Simulation summary

ordered Ge0.25Si0.75O2 (P2/m), -2.4% uniaxial strain parallel to [100] by DFT (PBE) → a 4.199 Å, b lattice parameter 2.767 Å, unit cell dimension c 8.716 Å, theoretical density 4.672 g/cm^3, mean nearest-neighbour distance 1.808 Å, shortest Ge–neighbor distance in the first coordination shell 1.861 Å
WN (P63mc) by DFT (PBEsol) → a 2.887 Å, unit cell dimension c 6.409 Å, theoretical density 14.20 g/cm^3, mean nearest-neighbour distance 1.989 Å [measured: WN (hexagonal, P-6m2): density = 15940 kg/m³]
HfZrO4 (P-4m2), +2% uniaxial strain along [110] by DFT (PBE) → a 3.633 Å, unit cell dimension c 5.242 Å, theoretical density 8.012 g/cm^3, mean nearest-neighbour distance 2.078 Å, shortest Zr–neighbor distance in the first coordination shell 2.083 Å, maximum distance from Zr to its first-shell neighbors 2.083 Å
HfZrCrN3 (P3m1) by DFT (PBE) → a 3.181 Å, unit cell dimension c 7.432 Å, theoretical density 9.273 g/cm^3, mean nearest-neighbour distance 2.184 Å
WPI (P-6m2) by PBE+D3(BJ) → a 3.332 Å, unit cell dimension c 12.19 Å, theoretical density 9.684 g/cm^3, mean nearest-neighbour distance 2.616 Å, shortest W–neighbor distance in the first coordination shell 2.437 Å, maximum distance from W to its first-shell neighbors 2.796 Å
In2AlAsSb2 (P3m1) by DFT (PBEsol) → a 4.431 Å, unit cell dimension c 10.81 Å, theoretical density 5.196 g/cm^3, mean nearest-neighbour distance 2.639 Å, shortest As–neighbor distance in the first coordination shell 2.458 Å, maximum distance from As to its first-shell neighbors 2.684 Å
CrCo2Al (Fm-3m), +1.5% biaxial strain in the (111) plane by DFT (PBEsol) → a 5.678 Å, theoretical density 7.144 g/cm^3, mean nearest-neighbour distance 2.419 Å, shortest Co–neighbor distance in the first coordination shell 2.417 Å, maximum distance from Co to its first-shell neighbors 2.473 Å, εzz (z normal to the (111) plane) -0.779 % [measured: unstrained CrCo2Al (Fm-3m): a = 5.727 Å]
K2CoC2O6 (Fdd2) by PBE+U → a 11.87 Å, b lattice parameter 17.38 Å, unit cell dimension c 6.657 Å